First-principles data

Crystal; Space group; System; Functional; Remark; Result; expt.
KAt; Fm-3m; -; PET-MAD-S 1.6 (machine-learned potential); -; volume 50.0 Å³ per atom; -
Zr4RuAu; P4/mmm; -; LDA; -; density of states within about 0.2 eV of the Fermi level 0.636 states/eV per atom; -
Ni2AgCuSn4; P-3m1; -; GGA-PBEsol; -; calculated band gap 0.00 eV; -
MgZn2Cl6; C2/m; -2.25% biaxial strain in the (001) plane; r²SCAN+rVV10; doubtful; mean electron mass 0.45 electron masses; -
Ga2Al2PSb3; C2; -; LAK; doubtful: it includes the strain energy of another functional's geometry; energy of formation -0.32 eV per atom; -
In3Ga4Sb3As4; R3m; at 6 GPa; r²SCAN; -; change in volume -8.400 %; -
BaRhSO6; P312; -; MACE-MPA-0 (machine-learned potential); -; volume 13.9 Å³ per atom; -
AgScInAl; Pmmm; +0.75% uniaxial strain along [010]; MACE-MPA-0 (machine-learned potential); -; "energy relative to the unstrained cell 0.236 meV/atom; uniaxial stress, positive in tension 0.514 GPa"; -
Sc2TaNbO8; P2; -; DD-RSH-CAM; -; "onset of strong absorption (10 per μm) 6.572 eV; reflectance at 589 nm 12.07 %; refractive index at 589 nm 2.065; extinction coefficient at 589 nm 0.000; refractive index at 193 nm 2.847; extinction coefficient at 193 nm 0.038"; -
Hg2CdSeTe2; P3m1; -; PET-OMat-S (machine-learned potential); -; "elastic constant C44 12.83 GPa; Poisson's ratio (Hill average) 0.324; longitudinal speed of sound in a polycrystal 2.869 km/s; transverse speed of sound in a polycrystal 1.463 km/s; elastic Debye temperature 149.9 K"; -
ordered K0.5Li0.5Sn2Cl5; I422; -; rev-vdW-DF2; -; mean electron mass 0.59 electron masses; -
Mg2Zn5O7; Imm2; Imm2 order with 29% unlike pairs; MACE-MPA-0 (machine-learned potential); -; bulk modulus 126 GPa; -
ordered SnS0.5Se0.5Te; P2; -; B3PW91; doubtful: it includes the strain energy of another functional's geometry; energy relative to the C2 order with 100% unlike pairs 7.676 meV/atom; -
CdTe; R3m; -; r²SCAN; -; volume 35.3 Å³ per atom; CdTe (F-43m): volume = 34.01 Å³/atom (diffraction)
Ni7Cu2; C2/m; on the lattice of Pd7Cu2; HSE; doubtful: the cell isn't fully relaxed; "density of states within about 0.2 eV of the Fermi level 0.328 states/eV per atom; spin polarisation near the Fermi level -17.64 %; largest spin moment on one atom 1.026 μB"; -
Na3Ba3Sb2Bi; P-62m; -; r²SCAN; -; elastic Debye temperature 201.7 K; -